MgCdGe2P4 (I-4) by QSGW with the vertex -> QP energy gap at the vertex-corrected QSGW level 2.40 eV, minimum vertical gap Eg,dir at the vertex-corrected QSGW level 2.43 eV
LiMgAs (F-43m) by QSGW with the vertex -> QP energy gap at the vertex-corrected QSGW level 2.58 eV, minimum vertical gap Eg,dir at the vertex-corrected QSGW level 3.01 eV
tetragonal AgAlGeSe4 (#82) by QSGW with the vertex -> QP energy gap at the vertex-corrected QSGW level 2.87 eV, minimum vertical gap Eg,dir at the vertex-corrected QSGW level 2.94 eV [lab value: AgAlGeSe4 (phase not stated): band gap 2.02 eV]
ZnBe2Se3 (Cc) by QSGW with the vertex -> QP energy gap at the vertex-corrected QSGW level 4.44 eV, minimum vertical gap Eg,dir at the vertex-corrected QSGW level 4.73 eV
monoclinic OSi2Sr6 (#14) by QSGW with the vertex -> QP energy gap at the vertex-corrected QSGW level 0.67 eV, minimum vertical gap Eg,dir at the vertex-corrected QSGW level 0.74 eV
orthorhombic calcium bismuth tantalate by QSGW with the vertex -> QP energy gap at the vertex-corrected QSGW level 5.43 eV, minimum vertical gap Eg,dir at the vertex-corrected QSGW level 5.46 eV
Ge (germanium) by QSGW with the vertex -> QP energy gap at the vertex-corrected QSGW level 0.88 eV, minimum vertical gap Eg,dir at the vertex-corrected QSGW level 0.94 eV
Mg2ZnAs2 (P3m1) by QSGW with the vertex -> QP energy gap at the vertex-corrected QSGW level 1.45 eV, minimum vertical gap Eg,dir at the vertex-corrected QSGW level 1.66 eV
orthorhombic As2GeK2 (#72) by QSGW with the vertex -> QP energy gap at the vertex-corrected QSGW level 2.12 eV, minimum vertical gap Eg,dir at the vertex-corrected QSGW level 2.27 eV
rhombohedral PbSeSnTe (#160) by QSGW with the vertex -> QP energy gap at the vertex-corrected QSGW level 0.45 eV, minimum vertical gap Eg,dir at the vertex-corrected QSGW level 0.49 eV
monoclinic InSbSe (#6) by QSGW with the vertex -> QP energy gap at the vertex-corrected QSGW level 1.67 eV, minimum vertical gap Eg,dir at the vertex-corrected QSGW level 1.97 eV
orthorhombic BaSi2O5 (barium disilicate) (#64) by QSGW with the vertex -> QP energy gap at the vertex-corrected QSGW level 8.46 eV, minimum vertical gap Eg,dir at the vertex-corrected QSGW level 8.46 eV
orthorhombic InKSe3Zn (#63) by QSGW with the vertex -> QP energy gap at the vertex-corrected QSGW level 2.33 eV, minimum vertical gap Eg,dir at the vertex-corrected QSGW level 2.45 eV
anorpiment (diarsenic trisulfide) by QSGW with the vertex -> QP energy gap at the vertex-corrected QSGW level 3.11 eV, minimum vertical gap Eg,dir at the vertex-corrected QSGW level 3.36 eV [lab value: As2S3 (monoclinic alpha (orpiment), P21/c): band gap 2.7 eV (optical absorption); As2S3 (phase not stated): smallest direct gap 2.8 eV (single crystal, absorption)]
cubic AgI (silver(I) iodide) (#216) by QSGW with the vertex -> QP energy gap at the vertex-corrected QSGW level 3.12 eV, minimum vertical gap Eg,dir at the vertex-corrected QSGW level 3.12 eV [lab value: band gap 2.8 eV (zincblende)]
monoclinic Ag2CdS4Si (#7) by QSGW with the vertex -> QP energy gap at the vertex-corrected QSGW level 3.05 eV, minimum vertical gap Eg,dir at the vertex-corrected QSGW level 3.12 eV [lab value: Ag2CdS4Si (Pmn21): band gap 2.56 eV (powder, diffuse reflectance)]
cubic Hg2Nb2O7 (#227) by QSGW with the vertex -> QP energy gap at the vertex-corrected QSGW level 2.79 eV, minimum vertical gap Eg,dir at the vertex-corrected QSGW level 3.43 eV [lab value: band gap 1.8 eV]
orthorhombic AlCdCuTe3 (#20) by QSGW with the vertex -> QP energy gap at the vertex-corrected QSGW level 2.11 eV, minimum vertical gap Eg,dir at the vertex-corrected QSGW level 2.11 eV
monoclinic CdLiSe3Tl (#8) by QSGW with the vertex -> QP energy gap at the vertex-corrected QSGW level 1.87 eV, minimum vertical gap Eg,dir at the vertex-corrected QSGW level 1.87 eV
tetragonal AgAlMg2Te4 (#121) by QSGW with the vertex -> QP energy gap at the vertex-corrected QSGW level 3.28 eV, minimum vertical gap Eg,dir at the vertex-corrected QSGW level 3.28 eV
monoclinic CGa3N3Si (#6) by QSGW with the vertex -> QP energy gap at the vertex-corrected QSGW level 4.37 eV, minimum vertical gap Eg,dir at the vertex-corrected QSGW level 4.37 eV
monoclinic As3GeInZn (#8) by QSGW with the vertex -> QP energy gap at the vertex-corrected QSGW level 0.40 eV, minimum vertical gap Eg,dir at the vertex-corrected QSGW level 0.40 eV
tetragonal ordered Mg0.25Zn0.75Te (#121) by QSGW with the vertex -> QP energy gap at the vertex-corrected QSGW level 2.96 eV, minimum vertical gap Eg,dir at the vertex-corrected QSGW level 2.96 eV [lab value: Mg0.25Zn0.75Te (alloy, F-43m): band gap 2.4 eV (UV-vis-NIR transmittance)]
wakefieldite (yttrium vanadate) by QSGW with the vertex -> QP energy gap at the vertex-corrected QSGW level 5.65 eV, minimum vertical gap Eg,dir at the vertex-corrected QSGW level 5.65 eV [lab value: band gap 3.8 eV (zircon, single crystal, optical absorption and reflectance), optical gap 3.7 eV (powder, 295 K, inflection point of the photoluminescence excitation edge)]
trigonal ordered Mg0.5Zn0.5Se0.5S0.5 (#156) by QSGW with the vertex -> QP energy gap at the vertex-corrected QSGW level 3.81 eV, minimum vertical gap Eg,dir at the vertex-corrected QSGW level 3.81 eV
trigonal CaN2Zn2 (#164) by QSGW with the vertex -> QP energy gap at the vertex-corrected QSGW level 2.43 eV, minimum vertical gap Eg,dir at the vertex-corrected QSGW level 2.43 eV [lab value: band gap 1.9 eV (crystalline CaN2Zn2, powder, 300 K, optical absorption)]
PbCN2 (Pnma) by QSGW with the vertex -> QP energy gap at the vertex-corrected QSGW level 3.41 eV, minimum vertical gap Eg,dir at the vertex-corrected QSGW level 3.82 eV
defect chalcopyrite zinc gallium telluride by QSGW with the vertex -> QP energy gap at the vertex-corrected QSGW level 2.00 eV, minimum vertical gap Eg,dir at the vertex-corrected QSGW level 2.33 eV [lab value: band gap 1.35 eV (defect chalcopyrite, 298 K, structure assignment uncertain), band gap 1.35 eV (defect chalcopyrite, 298 K)]
chalcopyrite lithium gallium ditelluride (#122) by QSGW with the vertex -> QP energy gap at the vertex-corrected QSGW level 3.08 eV, minimum vertical gap Eg,dir at the vertex-corrected QSGW level 3.16 eV [lab value: band gap 2.31 eV (chalcopyrite)]
cubic AuSbSr2 (#225) by QSGW with the vertex -> QP energy gap at the vertex-corrected QSGW level 1.05 eV, minimum vertical gap Eg,dir at the vertex-corrected QSGW level 1.18 eV
AlSb (aluminium antimonide) by QSGW with the vertex -> QP energy gap at the vertex-corrected QSGW level 1.99 eV, minimum vertical gap Eg,dir at the vertex-corrected QSGW level 2.44 eV [lab value: band gap 1.58 eV (sphalerite, 300 K, indirect), smallest direct gap 2.3 eV]
orthorhombic germanium monoselenide by QSGW with the vertex -> QP energy gap at the vertex-corrected QSGW level 1.67 eV, minimum vertical gap Eg,dir at the vertex-corrected QSGW level 1.67 eV [lab value: band gap 1.1 eV (orthorhombic distorted rocksalt), smallest direct gap 1.21 eV (orthorhombic layered, 300 K, photoreflectance)]